Formula	Symmetry	Case	Theory	Remark	Result	experiment
CsCl-type RuAl	-	-	HSEsol	-	calculated band gap 0.00 eV	band gap 0 eV (metallic, no gap)
In3AlPAs3	#25	-	B3LYP	-	volume 27.3 Å³/atom	-
Sr2Pd3Ge	R-3m	-	optB88-vdW	-	energy of formation -0.79 eV/atom	-
CrAu5	Cmmm	-0.75% biaxial strain in the (001) plane	HSE06	-	net moment 0.00 μB/atom	-
Zr2Ti2PbSb	I4mm	-	r2SCAN+SOC	-	energy of formation -0.51 eV/atom	-
SrO2	#63	-3% strain applied along the [100] axis	r2SCAN	-	lattice constant a 4.995 Å; lattice constant b 8.446 Å; lattice constant c 4.896 Å; density 3.847 g/cm³; mean distance to the nearest neighbour 1.833 Å; shortest distance from O to its first shell of neighbours 1.498 Å	unstrained SrO2 (tetragonal, I4/mmm): density 4.78 g/cm³ (298 K)
In2Ga5P3Sb4	R3m	-	PBEsol	-	energy of formation -0.16 eV/atom	-
Pd3Nb2O8	P-1	-	rVV10	doubtful: it includes the strain energy of another functional's geometry	energy of formation -1.57 eV/atom	-
Rb2BaThS4	#10	-	PET-OMat-S+D3(BJ) (machine-learned potential)	-	shear modulus (Hill average) 20.11 GPa; Young's modulus (Hill average) 50.73 GPa; Poisson's ratio (Hill average) 0.262; longitudinal speed of sound in a polycrystal 3.762 km/s; transverse speed of sound in a polycrystal 2.137 km/s; elastic Debye temperature 223.9 K	-
BaSr2Cd	#139	-	r2SCAN+SOC	-	energy of formation -0.18 eV/atom	-
MnGaGe	#129	-	AM05	-	volume 14.4 Å³/atom	-
W2Mo	#63	-	MACE-MPA-0 (machine-learned potential)	without LO-TO splitting	top optical phonon 237 cm-1	-
CaTiIr2	P4/mmm	-	MS-PBEl	doubtful: it includes the strain energy of another functional's geometry	energy of formation -0.54 eV/atom	-
Sr2PdZn	#160	-	r2SCAN	-	volume 33.4 Å³/atom	-
CaBi2O4	#12	-	DD-r2SCANH	-	calculated band gap 3.58 eV	-
Y2RuNiZn	#44	-	mBEEF	-	density of states within about 0.2 eV of the Fermi level 0.619 states/eV per atom	-
TeS2	#164	ε_biax = +3% in the (0001) plane, all other strains zero	SCAN	-	calculated band gap 0.00 eV	-
YPt3Ga4	P4/mmm	-	r2SCAN+SOC	-	volume 18.1 Å³/atom	-
Pb5SnS5Se	#156	biaxial ε∥ = +2.4%, (0001) plane	r2SCAN	-	energy relative to the unstrained cell 7.489 meV/atom; mean in-plane stress, positive in tension 1.853 GPa	-
CsRbLi2I4	Imm2	-	r2SCAN	-	density 3.686 g/cm³; mean distance to the nearest neighbour 3.019 Å; lattice constant a 4.713 Å; lattice constant b 8.282 Å; lattice constant c 17.08 Å; mean distance from Cs to its 16 nearest neighbours 4.339 Å	-
TiRhCu2	#129	-	r2SCAN	-	energy of formation -0.35 eV/atom	-
hexagonal diamond Si	P63/mmc	+1% uniaxial strain along [0001]	r2SCAN	-	volume 20.3 Å³/atom	unstrained Si (Fd-3m): volume 20.02 Å³/atom (diffraction)
WMoN	#74	-	r2SCAN	-	density of states within about 0.2 eV of the Fermi level 0.487 states/eV per atom; Drude plasma energy (mean over directions) 4.966 eV; resistivity times mean free path, ρλ (mean over directions) 10.21 10⁻¹⁶ Ω m²	-
ZnZr3	P-6m2	-	HSE06	without LO-TO splitting	top optical phonon 191 cm-1	-
GaAsSiS	#156	-	LDA	-	energy of formation -0.36 eV/atom	-
TiTaMo3	Fmm2	-	WC	-	density of states within about 0.4 eV of the Fermi level 0.892 states/eV per atom	-
Pb4GeSn3	P-43m	-	PET-OMat-S (machine-learned potential)	without LO-TO splitting	top optical phonon 157 cm-1	-
LaYTe2N6	#38	-	r2SCAN+rVV10	-	density of states within about 0.2 eV of the Fermi level 0.167 states/eV per atom	-
SnHfSi2O8	#35	-	PET-MAD-S 1.6 (machine-learned potential)	-	bulk modulus 242 GPa	-
Bi3SbNb4O16	#1	-	r2SCAN	-	static permittivity 38.0	-
ScNi2Pb	#225	-	PBEsol	-	calculated band gap 0.00 eV	-
Mg2Cd3Se5	#166	-	DD-r2SCANH	-	calculated smallest direct gap 1.871 eV	-